Computed values

At the DFT-LDA level, LaNi4Zn2 (space group I4/mmm) shows a V/N of 13 A^3/atom. At the r²SCAN level, BaLaN4 (space group C2) shows a Ba-site bond length averaged over the 10 nearest neighbours of 2.885 angstrom. According to PET-MAD-S 1.6 (machine-learned potential), CsKZrF6 (space group P312) has a polycrystalline shear modulus in the Voigt-Reuss-Hill approximation of 5.56 GPa, an E_VRH of 15.06 GPa, a ν (Hill average) of 0.354, a polycrystalline longitudinal sound velocity of 2.857 km/s, a transverse elastic wave velocity in the polycrystal of 1.358 km/s and a θ_D^el of 159.7 K. At the HSE level, Cd4SO3 (space group P-43m) shows an electron effective mass of 0.13 m₀. At the r²SCAN level, In2AlSb3 (space group Cm) shows a ΔE_f of -0.2 eV per atom. At the HISS level, BiInSb2Te6 (space group Imm2) shows a V/N of 32 A^3/atom. According to mBEEF, Cd3Zn4O7 (space group R3m) (remark: doubtful: it includes the strain energy of another functional's geometry) has a ΔE_f of -1.4 eV per atom. According to GGA-PBEsol, Li2BaTe2 (space group P-3m1) has a static ε_r of 10. According to HSE, Ni2CuAl3 (space group P-3m1) has a wavenumber of the lowest-lying optical phonon at the Brillouin zone centre (negative if imaginary) of 119.8 cm⁻¹. According to GGA-PBEsol, InGaZnO4 (space group R3m) (-0.5% biaxial strain in the (10-10) plane) has a V/N of 12 A^3/atom. At the GGA-PBEsol level, Ag2HgO4 (space group I41/a) shows a wavenumber of the lowest-lying optical phonon at the Brillouin zone centre (negative if imaginary) of 66.27 cm⁻¹. According to r²SCAN, frankdicksonite (barium difluoride) (initial structure: fluorite) has a V/N of 20 A^3/atom. When BaF2 (Fm-3m) is measured, the volume is 19.86 Å³/atom (diffraction). According to r²SCAN, HfCuSi2 (space group P4/nmm) (+1.2% (001) biaxial strain) has a density of electronic states g(E) within roughly 0.2 eV on either side of the Fermi level of 0.393 states/eV per atom, a strain energy per atom of 3.326 meV per atom and an average in-plane stress (tensile positive) of 2.817 GPa. At the r²SCAN level, In2SiS (space group R-3m) shows a density of electronic states g(E) within roughly 0.2 eV on either side of the Fermi level of 0.385 states/eV per atom and a Fermi velocity averaged over the Fermi surface of 8.150 10⁵ m/s. At the HSE06+BSE level, cubic strontium dichloride shows a lowest direct exciton binding energy of 0.780 eV and a BSE refractive index at 589 nm of 1.891. In the lab, it shows a refractive index of 1.65 (at 589 nm). At the r²SCAN level, CsLiZnSe2 (space group I-4m2) shows an electron effective mass of 0.23 m₀. At the AM05 level, Mg3CdO4 (space group P-6m2) shows a second-order elastic constant C13 of 79.19 GPa, a second-order elastic constant C33 of 235.8 GPa, a second-order elastic constant C44 of 77.36 GPa, a ν (Hill average) of 0.345, a polycrystalline longitudinal sound velocity of 6.693 km/s and a transverse elastic wave velocity in the polycrystal of 3.256 km/s. According to PBEsol+DMFT, HfTiSi (space group I4/mmm) has a largest lasting magnetic moment of any d shell in the paramagnetic regime of 0.296 μ_B, a maximum equal-time d-shell moment of 1.655 μ_B and a quasiparticle mass renormalization of 1.235. According to GGA-PBEsol, Y2AlInO6 (space group P2_1/c) (at the lattice parameters of Sc2AlInO6) has a theoretical band gap of 4.9 eV. According to GGA-PBEsol, Nb6VAl (space group Cmmm) has a θ_D^el of 324.5 K. At the HISS level, Ga4AlAs3Sb2 (space group R3m) (-1.2% (10-10) biaxial strain) shows a theoretical E_g (direct) of 0.783 eV, a strain energy per atom of 3.501 meV per atom and an average in-plane stress (tensile positive) of -1.907 GPa. According to r²SCAN, Mg2OS (space group Pmmn) has a wavenumber of the lowest-lying optical phonon at the Brillouin zone centre (negative if imaginary) of 118.9 cm⁻¹, a directionally averaged lattice thermal conductivity κ_L at room temperature of 9.020 W/mK and an orientation-averaged phonon thermal conductivity at room temperature for isotopically pure material of 9.298 W/mK. According to r²SCAN, K6F4BrCl (space group C2/m) has an electron effective mass of 0.50 m₀. At the SCAN+rVV10 level, CdZn2SeTe2 (space group P2) (uniaxially strained by +1.2% along [010]) shows a strain energy per atom of 0.352 meV per atom and a uniaxial stress (tension positive) of 0.809 GPa.